DFT results

crystal; space group; system; functional; remark; result; experiment
Ba2CrO4; I4/mmm; same cell size and shape as Ba2MoO4; PBEsol; -; "average DOS within approximately ±0.2 eV of the Fermi level 0.531 states/eV per atom; spin polarization near the Fermi level 99.91 %; largest local spin magnetic moment μ_spin 1.692 μB"; -
Mg3Zn2O5; I4/mmm; +3.6% shear strain between [001] and [100]; rigid-ion Morse (force field); -; "strain-induced change in total energy 4.222 meV/atom; tangential stress 4.026 GPa"; -
MgGa2PbN4; I-42m; -; r2SCAN+rVV10; -; direction-averaged hole mass m_h (harmonic mean) 0.293 m0; -
wolframite-type MgMoO4; -; -; r2SCAN+rVV10; -; formation enthalpy -2.53 eV atom⁻¹; MgMoO4 (C2/m): formation enthalpy = -329.9 kcal/mol, or -2.384 eV/atom (298 K)
Nb2WB6; R-3m; -; PET-MAD-S 1.6 (machine-learned potential); -; average volume per atom 9.1 Å³ per atom; -
Hf4Ti4BiAsSb2; Amm2; -; r2SCAN; -; average volume per atom 19.7 Å³ per atom; -
CuHg2GaTe2S2; C2; -; LAK; doubtful: it includes the strain energy of another functional's geometry; formation enthalpy -0.27 eV atom⁻¹; -
KAgCdS2; P2/c; -; LDA; -; formation enthalpy -0.71 eV atom⁻¹; -
Mg5S3SeTe; Imm2; -; PBEsol; without LO-TO splitting; top zone-centre optical mode 371 1/cm; -
LaZr3; Pmm2; -; r2SCAN; -; average volume per atom 26.1 Å³ per atom; -
K2CaI2Br2; Cm; -; r2SCAN+D4; -; calculated bandgap energy 4.12 eV; -
chalcopyrite ZnGeSb2; I-42d; -3% biaxial strain in the (001) plane; PBEsol; -; min. optical phonon freq. at Γ (imag. as negative) 44.66 1/cm; -
LiMgSb; P6_3mc; -; WC; -; formation enthalpy -0.52 eV atom⁻¹; -
B2 PtAl; -; -; HSE06; -; average volume per atom 14.4 Å³ per atom; -
WMoRu5Rh; Amm2; -; HSE06; -; average DOS within approximately ±0.2 eV of the Fermi level 0.561 states/eV per atom; -
Gd2O2Se; P-3m1; -; MACE-MPA-0 (machine-learned potential); -; ω_max(Γ) of the simulation cell 452.1 1/cm; -
NiCu2Al4; I4/mmm; -; MS1; -; average DOS within approximately ±0.2 eV of the Fermi level 0.230 states/eV per atom; -
CaSnTe2; R-3m; -; rSCAN; doubtful: it includes the strain energy of another functional's geometry; formation enthalpy -1.03 eV atom⁻¹; -
Ga3AlAsP3; Pm; -; TM; doubtful: it includes the strain energy of another functional's geometry; formation enthalpy -0.38 eV atom⁻¹; -
Sr5BaO6; C2/m; -; r2SCAN; doubtful: two programs disagree under PBEsol; "isotropic average of the lattice thermal conductivity tensor at 300 K 4.836 W/m-K; direction-averaged lattice contribution to the thermal conductivity at 300 K with every element isotopically pure 4.844 W/m-K"; -
γ-WO3; -; [010] axis strained uniaxially by +1%; PET-MAD-S 1.6 (machine-learned potential); -; average volume per atom 13.6 Å³ per atom; unstrained WO3 (P21/c): volume = 13.22 Å³/atom (diffraction)
SrGa2Bi; P4/mmm; same cell size and shape as SrSn2Bi; r2SCAN; without LO-TO splitting; top zone-centre optical mode 123 1/cm; -
LaScPt2Zn; I-4m2; +1.5% (001) biaxial strain; PBEsol; -; min. optical phonon freq. at Γ (imag. as negative) 70.12 1/cm; -
WOI4; I4/m; -; r2SCAN+rVV10; without LO-TO splitting; top zone-centre optical mode 473 1/cm; -